VSi4C5 [R3m] | PBEsol | net magnetization: 0.0 Bohr magnetons per atom
Fe6Cu3PdNi2 [P4/mmm], -2.25% biaxial strain in the (001) plane | PBEsol | net magnetization: 1.4 Bohr magnetons per atom
NbCoNiAl [P42/mmc] | MS-B86bl (remark: doubtful) | net magnetization: 0.3 Bohr magnetons per atom
FeNi5 [C2/m] | r2SCAN | net magnetization: 1.1 Bohr magnetons per atom
CoNiAg6 [Cmmm] | HSE06 | net magnetization: 0.4 Bohr magnetons per atom
MnFe5Ga4 [P4/mmm], +3.38% shear strain between [100] and [001] | OFR2 | net magnetization: 0.5 Bohr magnetons per atom
Cs2RbFeF6 [I4/m], spins alternating (110) planes | PBEsol | net magnetization: 0.0 Bohr magnetons per atom
Sr2Co3O5 [Immm] | BEEF-vdW | net magnetization: 0.7 Bohr magnetons per atom
MnCo2Al [Pm-3m] | WC | net magnetization: 1.0 Bohr magnetons per atom; vs lab value: MnCo2Al (B2, Pm-3m): saturation moment per atom 0.72 μB (film, 298 K, Brillouin light scattering)
TiMoCr2N4 [Pmm2], at 4.5 GPa | HSE06 | net magnetization: 0.7 Bohr magnetons per atom
CoNiInSb [Pmma], +3% biaxial strain in the (100) plane | HSE06 (remark: doubtful: the cells may be in different spin or electronic states, so their differences needn't come from the stated change) | net magnetization: 0.3 Bohr magnetons per atom
kagome iron germanide, -3% uniaxial strain along [0001] | r2SCAN | net magnetization: 1.1 Bohr magnetons per atom; vs lab value: unstrained FeGe (cubic B20, P213): saturation moment per atom 0.5 μB
CoNi4Al5 [P3m1], -3.6% biaxial strain in the (0001) plane, other dimensions held | HSE06 | net magnetization: 0.2 Bohr magnetons per atom
MoMn2Al5 [I4/mmm], -4.5% uniaxial strain along [100], other dimensions held | HSEsol | net magnetization: 0.8 Bohr magnetons per atom
TaVZr2Se8 [P-1] | SCAN+rVV10 | net magnetization: 0.2 Bohr magnetons per atom
CrAl [Pm-3m] | PBEsol+SOC | net magnetization: 0.0 Bohr magnetons per atom